Simulation summary

| Crystal | Symmetry | System | measured | Functional | Cell volume per atom [Å³/atom] |
|---|---|---|---|---|---|
| rock-salt LiCl | Fm-3m | +1% biaxial strain in the (110) plane | unstrained LiCl (Fm-3m): volume 17.00 Å³/atom (diffraction) | DFT (r2SCAN) | 17 |
| FeAs2 | Pnnm | - | volume 15.24 Å³/atom (diffraction) | DFT (PBEsol) | 15 |
| Al3PAs2 | P3m1 | +0.5% biaxial strain in the (0001) plane | - | PET-MAD-S 1.6 (machine-learned potential) | 22 |
| TaSiCSn | R3m | - | - | rev-vdW-DF2 | 16 |
| tetragonal perovskite KNbO3 | - | - | volume 12.98 Å³/atom (diffraction) | PBE+D3(BJ) | 13 |
| LaB2 | I4/mmm | - | - | DFT (r2SCAN) | 19 |
| CaZnAsI | P3m1 | - | - | PBE+D3(BJ) | 31 |
| Y2AlN3 | R3 | - | - | SevenNet-l3i5 (machine-learned potential) | 15 |